DFT results

## CdTe, (110) face, thickness t = 11.7 Å
DFT-HSE06 results
computed smallest direct gap: 2.010 eV
observed: bulk CdTe (cubic, F-43m): band gap = 1.45 eV

## BiSbSeTe$_2$ (No. 11), two-dimensional crystal, 1-layer
PBE+D3(BJ) results
cleavage energy: 0.43 J/m²

## MgCd2Te3 (Cm)
DFT-r2SCAN results
hole mass (harmonic mean over directions): 0.298 m_e

## chalcopyrite CdSnSb$_2$, Al on the Cd site (Al$_{\mathrm{Cd}}$), (001)-oriented, in-plane biaxial strain of +0.75%, 1 of 8 sites doped
DFT-PBEsol results
lattice constant a: 6.545 Å
lattice constant c: 12.77 Å
mean distance from the doped site to its 4 nearest neighbours: 2.715 Å
change in volume per atom: 0.011 %

## IrSn4 (Ccce), (110) surface, 11.3 Å film
WC results
remark: doubtful: it includes the strain energy of another functional's geometry
surface energy: 0.93 J/m²

## BaNCSCl (No. 11), (010) face, thickness t = 11.4 Å
optB86b-vdW results
ionization potential: 5.70 eV

## Ti$_3$Ta$_3$Al$_2$C$_4$ (No. 164), neutral C vacancy (V$_{\mathrm{C}}$) (site 1 of 2), 48-site supercell
DFT-PBEsol results
density of states within about 0.4 eV of the Fermi level: 0.375 states/eV per atom

## LiI, (001)-cut slab, around 15 angstroms thick, outermost lithium swapped out for sodium
DFT-PBE results
electron affinity: 1.60 eV

## Ga4Sb3Bi (P-4m2), Zn substituting for Ga (next to 2 Bi and 2 Sb), 1 in 16
DFT-PBE results
computed gap between filled and empty levels: 0.000 eV

## CdI2-type MgI$_2$, two-dimensional crystal, 3 ML
DFT (LDA) results
ionization potential: 6.28 eV

## TiSiO$_4$ (No. 109)
DFT-PBE results
mean electron effective mass: 1.98 electron masses

## BiSbP2O10 (P-1)
DFT-PBE results
hole mass (harmonic mean over directions): 2.615 m_e

## Y2CSe, (11-20) film, about 7 Å thick (on the ordered crystal's own axes), with Te for the outermost Se
DFT-PBEsol results
mean distance to the nearest neighbour: 2.458 Å
height between the outermost atoms: 6.798 Å
distance from a replaced site to the nearest atom of the rest of the film: 3.203 Å

## BN (No. 187), C on the N site (C$_{\mathrm{N}}$) (site 2 of 2), 1 of 18 replaced
rev-vdW-DF2 results
substitution energy: 4.41 eV

## V4Zn5 (I4/mmm), In substituting for Zn (8-fold site), 6.67% In
DFT-PBEsol results
remark: doubtful: the average over energy may be far from the value at the Fermi level itself, and can even change the other way
density of states within about 0.4 eV of the Fermi level: 0.621 states/eV per atom

## MgCl$_2$, two-dimensional crystal
HSE06@PBE results
computed band gap: 6.05 eV

## Ga3Al2As5 (Imm2)
rSCAN results
computed band gap: 1.16 eV
observed: Al0.40Ga0.60As (alloy, F-43m): band gap = 1.92 eV (film, 296 K, band-edge photoluminescence peak energy, composition by AES)

## In$_3$PAs$_2$ (No. 156), (11$\bar{2}$0) face, thickness t = 4.3 Å
DFT-PBE results
computed band gap: 1.64 eV
observed: bulk In3PAs2 (alloy, F-43m): band gap = 0.7 eV (0 K, transmission edge and photoluminescence)

## AlB2-type TaB$_2$, neutral native B interstitial (B$_{\mathrm{i}}$), B-rich limit, 24-atom supercell
DFT-r2SCAN results
remark: doubtful
formation energy: 6.39 eV

## FeI2 (P-3m1), neutral H interstitial, 24-atom cell
rev-vdW-DF2 results
largest shift of a host atom: 0.754 Å

## ThGa$_2$ (No. 141), (001) biaxial strain, ε$_∥$ = +1.6%
DFT-PBEsol results
lattice constant a: 4.278 Å
lattice constant c: 14.44 Å
observed: unstrained ThGa2 (I41/amd): a = 4.237, c = 14.67 Å (diffraction)

## In$_5$P$_4$As (No. 160), S on the P site (S$_{\mathrm{P}}$) (site 1 of 4), 1 of 16 replaced
DFT-PBEsol results
lattice constant a: 4.206 Å
mean distance from the doped site to its 4 nearest neighbours: 2.643 Å
change in volume per atom: 0.873 %

## Tl$_2$AlInSe$_4$ (No. 121)
DFT-r2SCAN results
remark: doubtful: the cell and its end members may not have kept one structure
energy of mixing from TlInSe2 and TlAlSe2 in the I4/mcm structure: 2.974 meV/atom

## Mg2CdZnO4 (P3m1), (11-20) surface, 8.2 Å film
PBE0@PBE results
ionization potential: 7.19 eV